Ni2Au (Immm, No. 71) by PBEsol -> density 13.79 g/cm³, mean distance to the nearest neighbour 2.524 Å, lattice constant a 2.709 Å, lattice constant b 3.425 Å, lattice constant c 8.162 Å, mean distance from the Au site to its 12 nearest neighbours 2.639 Å
GeGa3SbSe7 (P3m1) by rVV10 -> density 5.491 g/cm³, mean distance to the nearest neighbour 2.688 Å, lattice constant a 3.906 Å, lattice constant c 21.89 Å, mean distance from the Ga site to its 6 nearest neighbours 2.728 Å
B2 YZn (Pm-3m) by PBEsol -> density 5.872 g/cm³, mean distance to the nearest neighbour 3.049 Å, lattice constant a 3.520 Å, mean distance from the Y site to its 8 nearest neighbours 3.049 Å [lab value: a = 3.577 Å (CsCl type, 298 K)]
halite (NaCl) by PBEsol -> density 2.212 g/cm³, mean distance to the nearest neighbour 2.799 Å, lattice constant a 5.598 Å, mean distance from the Cl site to its 6 nearest neighbours 2.799 Å [lab value: density 2.15 g/cm³ (initial density of shock specimen), a = 5.64 Å (298 K)]
GaCu2YO4 (P-3m1, No. 164) by PBEsol -> density 5.528 g/cm³, mean distance to the nearest neighbour 1.901 Å, lattice constant a 3.263 Å, lattice constant c 11.39 Å, mean distance from the Y site to its 6 nearest neighbours 2.204 Å
VGaGe2 (R3m, No. 160) by PBEsol -> density 6.806 g/cm³, mean distance to the nearest neighbour 2.692 Å, lattice constant a 2.809 Å, lattice constant c 28.48 Å, mean distance from the Ga site to its 13 nearest neighbours 2.886 Å
InAgEu6 (P-6m2, No. 187) by PBEsol -> density 7.723 g/cm³, mean distance to the nearest neighbour 3.397 Å, lattice constant a 7.076 Å, lattice constant c 5.626 Å, mean distance from the Ag site to its 12 nearest neighbours 3.483 Å
ScIn5N6 (R3, No. 146) by r2SCAN -> density 6.300 g/cm³, mean distance to the nearest neighbour 2.140 Å, lattice constant a 6.138 Å, lattice constant c 17.04 Å, mean distance from the Sc site to its 4 nearest neighbours 2.109 Å
TiZrPbSrO6 (F-43m, No. 216), +1.2% biaxial strain in the (001) plane by PBE -> density 6.453 g/cm³, mean distance to the nearest neighbour 2.170 Å, shortest distance from Zr to its first shell of neighbours 2.080 Å, longest distance from Zr to its first shell of neighbours 2.112 Å, strain normal to the (001) plane -0.746 %
KYInTaO6 (P4mm) by PBE+D3(BJ) -> density 6.373 g/cm³, mean distance to the nearest neighbour 2.134 Å, lattice constant a 4.004 Å, lattice constant c 8.447 Å, mean distance from the In site to its 5 nearest neighbours 2.106 Å
ordered Ta0.5Nb0.5P (P-3m1, No. 164) by PBEsol -> density 8.909 g/cm³, mean distance to the nearest neighbour 2.511 Å, lattice constant a 3.345 Å, lattice constant c 12.91 Å, mean distance from the P site to its 6 nearest neighbours 2.517 Å
ZrCoP2 (P4/nmm, No. 129) by PBE -> density 6.114 g/cm³, mean distance to the nearest neighbour 2.440 Å, lattice constant a 3.596 Å, lattice constant c 8.912 Å, mean distance from the Co site to its 8 nearest neighbours 2.391 Å
BiAuPd2 (Fm-3m, No. 225) by PBEsol -> density 14.50 g/cm³, mean distance to the nearest neighbour 2.845 Å, lattice constant a 6.569 Å, mean distance from the Au site to its 8 nearest neighbours 2.845 Å
Al2TeSe (P-6m2) by r2SCAN+D3(BJ) -> density 3.861 g/cm³, mean distance to the nearest neighbour 2.543 Å, lattice constant a 3.911 Å, lattice constant c 33.83 Å, mean distance from the Al site to its 4 nearest neighbours 2.560 Å
A15 V3Sb by PBE -> density 7.601 g/cm³, mean distance to the nearest neighbour 2.539 Å, lattice constant a 4.932 Å, mean distance from the V site to its 14 nearest neighbours 2.866 Å [lab value: a = 4.9 Å (diffraction)]
GaS (P6_3/mmc, No. 194), started as NiAs type by PBE+D3(BJ) -> density 4.744 g/cm³, mean distance to the nearest neighbour 2.618 Å, lattice constant a 3.572 Å, lattice constant c 6.449 Å, shortest distance from Ga to another atom 2.618 Å [lab value: GaS (hexagonal (lamellar), P63/mmc): density 3.86 g/cm³]
PbSi5 (P2/m, No. 10) by PBE -> density 4.160 g/cm³, mean distance to the nearest neighbour 2.419 Å, lattice constant a 5.712 Å, lattice constant b 4.007 Å, lattice constant c 12.13 Å, β of the conventional cell 90.34 °
Ca3NF3 (Pm-3m, No. 221) by PBEsol -> density 2.953 g/cm³, mean distance to the nearest neighbour 2.378 Å, lattice constant a 4.755 Å, mean distance from the Ca site to its 6 nearest neighbours 2.378 Å
SrPbTiSnO6 (P4mm) by PBEsol -> density 7.225 g/cm³, mean distance to the nearest neighbour 2.097 Å, lattice constant a 3.985 Å, lattice constant c 8.068 Å, mean distance from the Pb site to its 12 nearest neighbours 2.890 Å
Li2SbNbO6 (R3, No. 146) by PBE -> density 5.027 g/cm³, mean distance to the nearest neighbour 1.977 Å, lattice constant a 5.185 Å, lattice constant c 13.81 Å, mean distance from the Sb site to its 6 nearest neighbours 2.007 Å
B1 ZnO, +1.6% biaxial strain in the (001) plane by PBEsol -> density 6.829 g/cm³, mean distance to the nearest neighbour 2.099 Å, shortest distance from O to its first shell of neighbours 2.099 Å, longest distance from O to its first shell of neighbours 2.171 Å, strain normal to the (001) plane -1.790 % [lab value: unstrained ZnO (rock salt, Fm-3m): density 6.91 g/cm³]
ordered Al1.5Ga0.5BN3 (P1, No. 1) by PBEsol -> density 4.005 g/cm³, mean distance to the nearest neighbour 1.695 Å, lattice constant a 4.693 Å, lattice constant b 5.104 Å, lattice constant c 5.118 Å, mean distance from the Ga site to its 4 nearest neighbours 1.943 Å
wurtzite ZnSe by PBE+D3(BJ) -> density 5.309 g/cm³, mean distance to the nearest neighbour 2.447 Å, lattice constant a 3.987 Å, lattice constant c 6.560 Å, shortest distance from Zn to another atom 2.447 Å [lab value: density 5.28 g/cm³ (wurtzite), a = 3.98, c = 6.53 Å (wurtzite)]
Co2Cu2InAl (P-6m2) by PBE -> density 7.933 g/cm³, mean distance to the nearest neighbour 2.440 Å, lattice constant a 4.248 Å, lattice constant c 5.179 Å, mean distance from the Al site to its 11 nearest neighbours 2.631 Å
ReWS3Se (P3m1, No. 156) by PBE+D3(BJ) -> density 8.375 g/cm³, mean distance to the nearest neighbour 2.420 Å, lattice constant a 3.219 Å, lattice constant c 12.05 Å, mean distance from the Re site to its 6 nearest neighbours 2.387 Å
Li2ZrSeO6 (R3) by r2SCAN -> density 4.695 g/cm³, mean distance to the nearest neighbour 1.861 Å, lattice constant a 5.050 Å, lattice constant c 13.46 Å, mean distance from the Se site to its 6 nearest neighbours 1.800 Å
Cs2PdBr4 (P4/mmm) by PBEsol -> density 4.025 g/cm³, mean distance to the nearest neighbour 2.782 Å, lattice constant a 7.679 Å, lattice constant c 4.840 Å, mean distance from the Cs site to its 8 nearest neighbours 3.648 Å
Ni4CoMn3 (Cmmm, No. 65) by PBE -> density 7.973 g/cm³, mean distance to the nearest neighbour 2.509 Å, lattice constant a 5.296 Å, lattice constant b 13.55 Å, lattice constant c 2.661 Å, mean distance from the Co site to its 12 nearest neighbours 2.548 Å
Al2GaBSb4 (P3m1, No. 156) by PBEsol -> density 4.922 g/cm³, mean distance to the nearest neighbour 2.516 Å, lattice constant a 4.168 Å, lattice constant c 13.94 Å, mean distance from the Sb site to its first shell of neighbours 2.571 Å
VS2 (Pbcn) by PBEsol -> density 4.044 g/cm³, mean distance to the nearest neighbour 2.239 Å, lattice constant a 5.154 Å, lattice constant b 6.621 Å, lattice constant c 5.539 Å, shortest distance from V to another atom 2.239 Å
TiZr2S6 (C2/m, No. 12) by rev-vdW-DF2 -> density 3.672 g/cm³, mean distance to the nearest neighbour 2.489 Å, lattice constant a 13.09 Å, lattice constant b 3.573 Å, lattice constant c 8.452 Å, β of the conventional cell 104.8 °
C49 HfSi2 (Cmcm) by r2SCAN -> density 8.024 g/cm³, mean distance to the nearest neighbour 2.554 Å, lattice constant a 3.656 Å, lattice constant b 14.59 Å, lattice constant c 3.642 Å, mean distance from the Hf site to its 10 nearest neighbours 2.781 Å [lab value: density 8.03 g/cm³ (orthorhombic, theoretical (X-ray) density), a = 3.672, b = 14.57, c = 3.641 Å (diffraction, on the paper's own axes)]